Calculated properties

DFT-HSE06 predicts that monoclinic K₂PbZrTe₄ in P2/m, #10 has a computed max. energy gap near E_F of 0.770 eV and a computed HOMO-LUMO energy gap ΔE_HL of 0.770 eV.

DFT-HSE06 gives trigonal GaAl₃PAs₃ in P3m1, #156 a computed max. energy gap near E_F of 2.096 eV and a computed HOMO-LUMO energy gap ΔE_HL of 2.096 eV.

DFT-HSE06 gives a neutral Te-on-Zn antisite defect (next to 2 S, 1 Se and 1 Te) in triclinic Zn₅SSe₃Te in P1, #1 (supercell of 30 atoms) a computed max. energy gap near E_F of 1.338 eV and a computed HOMO-LUMO energy gap ΔE_HL of 1.338 eV.

When ZnS0.4Se0.6 (alloy, F-43m) is measured, the band gap is 2.83 eV (film, optical transmittance). DFT-HSE06 predicts that Cu substituting for Zn (site 3 of 3) in Zn5S2Se3 in Cm (1 in 15) (remark: doubtful: the run may have ended in a false, metastable or unconverged electronic or spin state) has a computed max. energy gap near E_F of 1.971 eV, a computed HOMO-LUMO energy gap ΔE_HL of 0.000 eV, a net spin magnetisation per cell of 0.500 μB and a largest local spin magnetic moment μ_spin of 0.154 μB.

WC gives scheelite-type hafnium germanate a computed max. energy gap near E_F of 4.200 eV and a computed HOMO-LUMO energy gap ΔE_HL of 4.200 eV.

DFT (LDA) predicts that cubic Cs₂RbAlCl₆ in Fm3̄m, #225 has a computed max. energy gap near E_F of 4.171 eV and a computed HOMO-LUMO energy gap ΔE_HL of 4.171 eV.

r²SCAN+D3(BJ)-ATM predicts that a neutral Ti-on-Nb antisite (6-fold site) in ZnTiNb2O8 in P2 (24-atom cell) has a computed max. energy gap near E_F of 2.114 eV and a computed HOMO-LUMO energy gap ΔE_HL of 0.814 eV.

DD-r²SCANH gives a neutral Ti interstitial in In2TiO5 in Cmcm (32-atom cell) a computed max. energy gap near E_F of 2.160 eV and a computed HOMO-LUMO energy gap ΔE_HL of 1.940 eV.

DFT (LDA) predicts that a neutral O-site vacancy in orthorhombic AgBi₃O₄Br₂ in Amm2, #38 (supercell of 30 atoms) has a computed max. energy gap near E_F of 0.960 eV and a computed HOMO-LUMO energy gap ΔE_HL of 0.960 eV.

DFT-HSE06 predicts that a substitutional C impurity at the N site in hexagonal H₄FeNBr₃ in P6₃, #173 (1 of 4 replaced) (remark: doubtful) has a computed max. energy gap near E_F of 1.633 eV.

DFT-HSE06 gives a neutral In-on-As antisite defect (site 1 of 5) in monoclinic In₂Ga₂BAs₅ in Cm, #8 (supercell of 50 atoms) a computed max. energy gap near E_F of 0.458 eV, a computed HOMO-LUMO energy gap ΔE_HL of 0.000 eV, a net spin magnetisation per cell of 0.000 μB and a largest local spin magnetic moment μ_spin of 0.000 μB.

DFT (LDA) predicts that a neutral Zn-site vacancy (site 2 of 5) in rhombohedral Cd₂Zn₅S₆Te in R3m, #160 (supercell of 42 atoms) has a computed max. energy gap near E_F of 0.454 eV and a computed HOMO-LUMO energy gap ΔE_HL of 0.000 eV.

Experimentally, undoped CdTiO3 (phase not stated) has a band gap of 2.8 eV. DFT-HSE06 gives a substitutional In impurity at the Ti site in orthorhombic CdTiO₃ (cadmium titanate) in Pmc2₁, #26 (1 of 8 replaced) a computed max. energy gap near E_F of 3.574 eV, a computed HOMO-LUMO energy gap ΔE_HL of 0.277 eV, a net spin magnetisation per cell of 1 μB and a largest local spin magnetic moment μ_spin of 0.402 μB.

DFT-HSE06 gives a substitutional Ga impurity at the Ge site (next to 2 S and 4 Se) in a sheet of Sn₂Ge₂S₃Se₅ (1 of 4 replaced) a computed max. energy gap near E_F of 0.973 eV and a computed HOMO-LUMO energy gap ΔE_HL of 0.000 eV.

In the lab, undoped B3Si (Imma) shows a band gap of 2.0 eV (diffuse reflectance). DFT-HSE06 predicts that a substitutional Tl impurity at the Si site (site 1 of 2) in beta-B₃Si (1 of 16 replaced) (remark: doubtful: the cell isn't fully relaxed) has a computed max. energy gap near E_F of 0.701 eV, a computed HOMO-LUMO energy gap ΔE_HL of 0.701 eV, a net spin magnetisation per cell of 1 μB and a largest local spin magnetic moment μ_spin of 0.129 μB.

DFT-HSE06 predicts that a neutral As-on-Sb antisite defect in orthorhombic B₄PAs₂Sb in Pmm2, #25 (supercell of 32 atoms) has a computed max. energy gap near E_F of 1.382 eV and a computed HOMO-LUMO energy gap ΔE_HL of 1.382 eV.

DFT-HSE06 gives a substitutional S impurity at the O site (next to 1 Mn and 2 Ti) in monoclinic TiMnO₄ in P2₁/c, #14 (1 of 24 replaced) a computed max. energy gap near E_F of 1.121 eV, a computed HOMO-LUMO energy gap ΔE_HL of 1.121 eV, a net spin magnetisation per cell of 0.000 μB and a largest local spin magnetic moment μ_spin of 2.733 μB.

DFT-r2SCAN predicts that a substitutional P impurity at the O site (site 6 of 6) in monoclinic Ca₂LaNbO₆ in Pc, #7 (1 of 24 replaced) (remark: doubtful) has a computed max. energy gap near E_F of 1.444 eV.

DFT-HSE06 gives N substituting for O (site 4 of 7) in Mg4Zn3O7 in Imm2 (7.14% N) a computed max. energy gap near E_F of 1.945 eV, a computed HOMO-LUMO energy gap ΔE_HL of 1.423 eV, a net spin magnetisation per cell of 1 μB and a largest local spin magnetic moment μ_spin of 0.557 μB.

DFT-HSE06 predicts that a substitutional As impurity at the Sn site (next to 4 Si) in triclinic Si₂GeSn in P1, #1 (1 of 8 replaced) has a computed max. energy gap near E_F of 0.413 eV and a computed HOMO-LUMO energy gap ΔE_HL of 0.000 eV.

DFT (LDA) predicts that orthorhombic ZrTeS₄ in Pmn2₁, #31 has a computed max. energy gap near E_F of 1.153 eV and a computed HOMO-LUMO energy gap ΔE_HL of 1.153 eV.

In the lab, undoped BaZrO3 (cubic perovskite, Pm-3m) shows a band gap of 5.33 eV. DFT-PBEsol predicts that Ca substituting for Zr in BaZrO3 in I4/mcm (1 in 8) (remark: doubtful: the moment doesn't fit the electron count, so bands are partly filled on this k-mesh) has a computed max. energy gap near E_F of 3.397 eV and a computed HOMO-LUMO energy gap ΔE_HL of 0.000 eV.

r²SCAN0 gives a substitutional Ir impurity at the Si site (site 1 of 3) in HP2-silicon disulfide (1 of 12 replaced) a computed max. energy gap near E_F of 2.227 eV, a computed HOMO-LUMO energy gap ΔE_HL of 2.227 eV, a net spin magnetisation per cell of 1 μB and a largest local spin magnetic moment μ_spin of 0.461 μB.

vdW-DF2 gives triclinic Hg₂Mo₂O₇ in P1̄, #2 a computed max. energy gap near E_F of 2.019 eV and a computed HOMO-LUMO energy gap ΔE_HL of 2.019 eV.

In experiments on undoped Ba3SiO (orthorhombic inverse perovskite, Pnma), the band gap is 0.62 eV (ceramic, 300 K, diffuse reflectance). DFT-HSE06 gives a substitutional P impurity at the O site in orthorhombic Ba₃SiO in Imma, #74 (1 of 6 replaced) a computed max. energy gap near E_F of 0.586 eV and a computed HOMO-LUMO energy gap ΔE_HL of 0.000 eV.

BEEF-vdW gives orthorhombic CaMg₃O₄ in Pmmm, #47 a computed max. energy gap near E_F of 3.981 eV and a computed HOMO-LUMO energy gap ΔE_HL of 3.981 eV.

GW (G0W0 from r²SCAN) predicts that a substitutional Se impurity at the S site (site 3 of 3) in triclinic TeS in P1, #1 (1 of 12 replaced) has a computed max. energy gap near E_F of 1.049 eV and a computed HOMO-LUMO energy gap ΔE_HL of 1.049 eV.

LC-ωPBE gives a neutral Nb-site vacancy in tetragonal NiNbO₄ in I4₁md, #109 (supercell of 36 atoms) a computed max. energy gap near E_F of 6.271 eV, a computed HOMO-LUMO energy gap ΔE_HL of 6.271 eV, a net spin magnetisation per cell of 7 μB and a largest local spin magnetic moment μ_spin of 1.001 μB.

Experiment gives undoped AgInSe2 (chalcopyrite, I-42d) a band gap of 1.24 eV (300 K). DFT-HSE06 predicts that a substitutional Mo impurity at the In site in chalcopyrite silver indium selenide in I4̄2d, #122 (1 of 8 replaced) has a computed max. energy gap near E_F of 0.221 eV, a net spin magnetisation per cell of 1.001 μB and a largest local spin magnetic moment μ_spin of 0.836 μB.

mBEEF predicts that a neutral N vacancy (site 4 of 7) in InGa2Al4N7 in R3m (42-atom cell) has a computed max. energy gap near E_F of 0.973 eV and a computed HOMO-LUMO energy gap ΔE_HL of 0.166 eV.

DFT-HSE06 predicts that Al substituting for Zn (site 2 of 2) in MgBe2Zn2S5 in R3m (1 in 6) has a computed max. energy gap near E_F of 3.601 eV and a computed HOMO-LUMO energy gap ΔE_HL of 0.000 eV.

DD-RSH-CAM predicts that Li2SiTeO6 in R3 has a computed max. energy gap near E_F of 7.952 eV and a computed HOMO-LUMO energy gap ΔE_HL of 7.952 eV.